First-principles data

Q: What does MACE-MPA-0 (machine-learned potential) give for Sn3Si2 (space group R3m) (remark: without LO-TO splitting)?
A: The highest optical phonon frequency at Γ is 365 cm^-1.

Q: What does r2SCAN give for argutite (germanium oxide)?
A: The volume is 9.4 Å³ per atom.
Experimentally, it has a volume of 9.20 Å³/atom (diffraction).

Task: estimate the PBE result for Ba2O6SnTi (space group P4/mmm).
Answer: heat of formation -2.59 eV/atom

Task: estimate the r2SCAN+rVV10 result for ordered MnSe0.5Te0.5 (space group P3m1) (remark: not the ground state).
Answer: calculated energy band gap 0.61 eV
In experiments on MnSe0.5Te0.5 (alloy, P63mc), the band gap is 2.7 eV (film, UV-visible optical transmission).

Task: estimate the r2SCAN result for BaO6Ru2Sr (space group Imm2) (under 5 GPa).
Answer: net spin moment 0.40 μB/atom

Q: What does GFN1-xTB (tight binding) give for ordered WS0.5Se1.5 (space group C2/m) (biaxially strained by +3% in the (100) plane, cell otherwise fixed)?
A: The calculated energy band gap is 1.21 eV.

Task: estimate the PBEsol result for CoIrRuSi6 (space group I4mm).
Answer: density ρ 6.756 g/cm3, mean distance to the closest neighbouring atom 2.368 Å, length of lattice vector a 3.805 Å, lattice constant c 17.68 Å and average of the 8 shortest interatomic distances from the Ir site 2.462 Å

Q: What does SCAN give for Au3Pd (space group Pm-3m) (in the unit cell of NiAu3)?
A: The density of states within about 0.2 eV of the Fermi energy is 0.315 states/eV per atom.

Task: estimate the revTPSS result for BeIn2P2S (space group P-6m2) (remark: doubtful: the gap is so narrow that the bands may be inverted).
Answer: hole effective mass (harmonic mean over directions) 0.357 m0

Task: estimate the PBEsol result for Ca2MoO6Zn (space group I4/m).
Answer: heat of formation -2.43 eV/atom

Q: What does LDA give for antimony(III) sulfide (Sb2S3) (space group P-3m1)?
A: The C33 is 49.31 GPa, the C44 is 11.36 GPa and the Hill-averaged Poisson ratio is 0.300.

Task: estimate the PBEsol result for LaO6RbSrW (space group F-43m).
Answer: heat of formation -2.78 eV/atom

Task: estimate the MACE-MPA-0 (machine-learned potential) result for BaCaHf2O6 (space group Amm2).
Answer: frequency of the lowest Γ-point optical mode (negative values denote imaginary frequencies) -85.17 cm^-1

Task: estimate the PBEsol result for GeO8SiZr2 (space group I-4) (ε = -3.6% along [001], all other strain components zero).
Answer: calculated energy band gap 4.20 eV

Q: What does mBJ give for bismuth scandate (BiScO3) (space group R3c) (under biaxial strain of -0.5% in the (0001) plane) (remark: doubtful)?
A: The hole effective mass (harmonic mean over directions) is 1.918 m0.

Q: What does MACE-MPA-0 (machine-learned potential) give for HfN5Nb2Zr2 (space group R3m) ([0001] axis strained uniaxially by +0.5%)?
A: The strain-induced change in total energy is 0.199 meV/atom and the uniaxial stress (tension positive) is 1.115 GPa.